Within PET-OMat-S (machine-learned potential), La2YTaO7 in Cmmm (at a pressure of 10 GPa) is found to have a volume of 14 A^3/atom.
ScYO3 in P63/mmc was studied in PBEsol, where its volume equals 14 A^3/atom.
Within PBEsol, LaEuO3 in P3m1 is found to have a volume of 15 A^3/atom.
Within SevenNet-l3i5 (machine-learned potential), InGa2As3 in Cmc21 is found to have a volume of 26 A^3/atom.
Within MACE-MPA-0 (machine-learned potential), Mn2PI in R-3m is found to have a volume of 20 A^3/atom.
In experiments on Au (Fm-3m), the volume is 16.88 Å³/atom (293 K, diffraction). Au was studied in rev-vdW-DF2, where its volume equals 18 A^3/atom.
NaLiSO in P3m1 was studied in SevenNet-0 (machine-learned potential), where its volume equals 16 A^3/atom.
TiVSi2 in Cmmm (at a pressure of 8 GPa) was studied in PET-MAD-S 1.6 (machine-learned potential), where its volume equals 13 A^3/atom.
Within PBE, HfWO4 in Pmn21 (at a pressure of 2 GPa) is found to have a volume of 12 A^3/atom.
Within rSCAN, PtZnAl in F-43m is found to have a volume of 17 A^3/atom.
ordered Cd0.5Zn0.5S in I-42d was studied in MACE-MPA-0 (machine-learned potential), where its volume equals 23 A^3/atom.
Mn2NiAuSb2 in R3m was studied in PET-OMat-S (machine-learned potential), where its volume equals 20 A^3/atom.
Within r2SCAN, Ga5AlN6 in R3 is found to have a volume of 11 A^3/atom.
Within PBEsol, Zn3S2Se in P3m1 (-3% biaxial strain in the (0001) plane) is found to have a volume of 19 A^3/atom.
ordered Hf0.5Ti0.5C in Pmmn was studied in PBEsol+D3(BJ), where its volume equals 11 A^3/atom.
In experiments on LiH2N (I-4), the volume is 8.13 Å³/atom (diffraction). LiH2N in Fddd was studied in vdW-DF-C09, where its volume equals 8 A^3/atom.